## Ga$_{2}$MnTc (#225)
DFT (r2SCAN) results
max. atomic moment: 3.44 μ_B
saturation magnetic polarisation J$_{s}$: 0.00 T
absolute spin polarisation at the Fermi level: 0.0 %
energy by which FM order is favored over the best competing order: -13 meV per magnetic atom

## Mg5Al2Po3Se5 (Cm)
hybrid DFT (HSE06) results
calculated minimum direct energy gap: 2.48 eV

## LiCu2VO4 (Pc)
DFT (r2SCAN) results
volumetric mass density: 4.67 g/cm3
signed distance to the hull of all other phases (positive above): 32 meV atom⁻¹
cohesive energy E$_{c}$: 4.92 eV atom⁻¹

## AgK$_{2}$Se$_{4}$V (#70)
r2SCAN+rVV10 results
atomic volume: 29 Å³ per atom
lab value: volume = 28.67 Å³/atom (diffraction)

## FLiNi$_{2}$O$_{2}$ (#129)
r2SCAN+U results
atomic volume: 9 Å³ per atom

## BLiN$_{4}$Si$_{2}$ (#7)
DFT (r2SCAN) results
total magnetic moment per atom: 0.0 μB per atom

## orthorhombic GdO$_{3}$Ti
DFT (r2SCAN) results
max. atomic moment: 6.80 μ_B
saturation magnetic polarisation J$_{s}$: 1.19 T
energy by which FM order is favored over the best competing order: -35 meV per magnetic atom
lab value: saturation moment per atom = 1.216 μB (single crystal, 5 K, vibrating-sample magnetometry at 9 T)

## B$_{4}$Cr$_{3}$W (#44), non-spin-polarized
DFT (PBE) results
atomic volume: 9 Å³ per atom

## Be$_{5}$Ni$_{3}$Si (#156)
DFT (PBE) results
enthalpy of formation: -0.3 eV atom⁻¹

## B$_{6}$Fe$_{2}$Pr$_{5}$ (#166)
DFT (PBE) results
atomic volume: 17 Å³ per atom

## H$_{5}$LiO$_{6}$Te (#1), non-spin-polarized
r2SCAN+rVV10 results
volumetric mass density: 3.51 g/cm3
cohesive energy E$_{c}$: 3.77 eV atom⁻¹

## strontium iron arsenide (#139)
r2SCAN+rVV10 results
enthalpy of formation: -0.6 eV atom⁻¹

## Cd$_{4}$KP$_{3}$ (#123)
DFT (r2SCAN) results
enthalpy of formation: -0.3 eV atom⁻¹

## BeGd$_{2}$O$_{4}$ (#14)
a learned potential, harmonic, on a structure that the potential relaxed and DFT didn't results
MLIP-predicted lowest ω$_{opt}$(Γ) (< 0 if imaginary): 71 cm-1
maximum phonon frequency at Γ from a machine-learned interatomic potential (no NAC): 871 cm-1
lowest cell-doubling zone-boundary phonon frequency (MLIP, imaginary modes shown as negative): 48 cm-1
imaginary soft-mode frequency from an ML potential (most negative value, 0 if none): 0 cm-1
highest phonon wavenumber calculated with a machine-learning force field: 897 cm-1
MLIP-predicted mean phonon wavenumber: 381 cm-1

## FeIK$_{2}$O$_{6}$ (#166)
hybrid DFT (HSE06) results
calculated minimum direct energy gap: 2.92 eV
volumetric mass density: 4.44 g/cm3

## B$_{2}$IrPtTi$_{4}$ (#140)
DFT (r2SCAN) results
max. atomic moment: 0.14 μ_B
saturation magnetic polarisation J$_{s}$: 0.10 T
absolute spin polarisation at the Fermi level: 0.0 %
energy by which FM order is favored over the best competing order: 5.7 meV per magnetic atom

## Li2BaSnS4 (I-42m)
DFT (r2SCAN) results
volumetric mass density: 3.45 g/cm3
signed distance to the hull of all other phases (positive above): -38 meV atom⁻¹
cohesive energy E$_{c}$: 3.99 eV atom⁻¹
lab value: density = 3.52 g/cm³ (tetragonal, calculated from X-ray cell)

## Cu$_{3}$LaNiZn (#187)
DFT (r2SCAN) results
volumetric mass density: 8.03 g/cm3
signed distance to the hull of all other phases (positive above): 32 meV atom⁻¹
cohesive energy E$_{c}$: 3.82 eV atom⁻¹
DOS at the Fermi level: 0.59 per eV per atom

## potassium tetraselenoantimonate (#217)
r2SCAN+rVV10 results
energy required to release solid Se: 0.29 eV atom⁻¹
first-step mass loss due to Se release: 14.2 %

## As$_{4}$ScZr$_{3}$ (#123)
DFT (r2SCAN) results
volumetric mass density: 6.31 g/cm3
signed distance to the hull of all other phases (positive above): 38 meV atom⁻¹
cohesive energy E$_{c}$: 5.43 eV atom⁻¹
DOS at the Fermi level: 0.45 per eV per atom

## BePd$_{3}$Si$_{2}$Ti$_{3}$ (#189)
DFT (r2SCAN) results
bulk modulus: 173 GPa

## CaF$_{6}$Mo (#225)
hybrid DFT (HSE06) results
atomic volume: 19 Å³ per atom

## Cs2FeO3 (Cmcm)
r2SCAN+U results
enthalpy of formation: -1.5 eV atom⁻¹

## SnTe$_{2}$Tl$_{2}$ (#8)
hybrid DFT (HSE06) results
calculated minimum direct energy gap: 0.77 eV

## C$_{6}$Nb$_{2}$Ti$_{7}$ (#148)
a learned potential, which relaxed it where DFT didn't results
MLIP equilibrium volume V$_{0}$: 12.18 Å³ per atom
MLIP formation energy of the MLIP-relaxed structure: -0.748 eV atom⁻¹
energy above hull after MLIP-only relaxation: 51 meV atom⁻¹

## OS$_{2}$SiSr (#14)
hybrid DFT (HSE06) results
calculated minimum direct energy gap: 5.16 eV

## BiFeKLaO$_{6}$ (#12)
r2SCAN+U results
enthalpy of formation: -2.1 eV atom⁻¹

## O$_{8}$V$_{2}$W (#5)
hybrid DFT (HSE06) results
calculated minimum direct energy gap: 2.68 eV

## Cl$_{3}$HfN$_{3}$Ti$_{2}$ (#41)
r2SCAN+rVV10 results
volumetric mass density: 4.15 g/cm3
signed distance to the hull of all other phases (positive above): 28 meV atom⁻¹
cohesive energy E$_{c}$: 5.83 eV atom⁻¹

## O$_{6}$Sr$_{3}$Tc (#14)
DFT (PBE) results
enthalpy of formation: -2.3 eV atom⁻¹

## Ba$_{2}$CuO$_{10}$Ta$_{3}$ (#123)
r2SCAN+rVV10 results
rigidity modulus: 28 GPa
E: 78 GPa

## BaO$_{5}$SrW (#11)
DFT (r2SCAN) results
atomic volume: 17 Å³ per atom